[HSE06+D3] zirconium(II) chloride (P-6m2): V/N = 21.8 A^3/atom; vs expt.: ZrCl2 (R3m): volume = 21.33 Å³/atom (diffraction)
[r2SCAN] EuPt4B (europium platinum boride) (P6/mmm): V/N = 16.5 A^3/atom; vs expt.: volume = 16.94 Å³/atom (293 K, diffraction)
[r²SCAN+rVV10] strontium hydride iodide (P-6m2): V/N = 25.2 A^3/atom; vs expt.: SrHI (P4/nmm): volume = 26.91 Å³/atom (diffraction)
[r2SCAN] Pt13In9 (C2/m): V/N = 17.7 A^3/atom
[r²SCAN+rVV10] SrSnGeSe4 (Ama2): V/N = 27.6 A^3/atom
[r2SCAN] K-Ni-In compound KNi3In5 (P6/mmm): V/N = 24.1 A^3/atom
[r2SCAN] Li2MgPb3 (Cmmm): V/N = 23.6 A^3/atom
[r2SCAN] MnBe3 (P4/mmm): V/N = 8.7 A^3/atom
[r2SCAN] LiCa3SbO6 (R-3c): V/N = 12.5 A^3/atom
[r²SCAN+rVV10] BiBrCl2 (Pnma): V/N = 27.9 A^3/atom
[r²SCAN+rVV10] K3BaSbTe (Pmmn): V/N = 37.6 A^3/atom
[r2SCAN] sodium tetrathioarsenate (P63mc): V/N = 27.2 A^3/atom
[LDA] Ba2RhH4 (I4/mmm): V/N = 16.6 A^3/atom
[r²SCAN+D4] CdAs (cadmium arsenide) (Pbca): V/N = 23.6 A^3/atom
[rev-vdW-DF2] CaGa2Se2Br2 (P3m1): V/N = 27.8 A^3/atom
[r2SCAN] Sr-Au compound SrAu5 (F-43m): V/N = 20.5 A^3/atom; vs expt.: SrAu5 (P6/mmm): volume = 21.10 Å³/atom (diffraction)
[r2SCAN] P5S (Imm2): V/N = 24.6 A^3/atom
[r²SCAN+rVV10] KBeB3C2 (P212121): V/N = 10.2 A^3/atom
[r2SCAN] Sc2ON (I41/amd): V/N = 11.2 A^3/atom
[r2SCAN] La-Cu compound La2Cu (C2/m): V/N = 29.1 A^3/atom
[r²SCAN+rVV10] CaAu6P2 (calcium gold phosphide) (I4/mmm): V/N = 17.9 A^3/atom
[r²SCAN+rVV10] lithium tellurite (Cmc21): V/N = 12.9 A^3/atom; vs expt.: Li2TeO3 (C2/m): volume = 27.53 Å³/atom (diffraction)
[r²SCAN+rVV10] ZrNb2AsTe3 (P21/m): V/N = 25.7 A^3/atom
[HSE06] BeGeN2 (P-4m2): V/N = 9.1 A^3/atom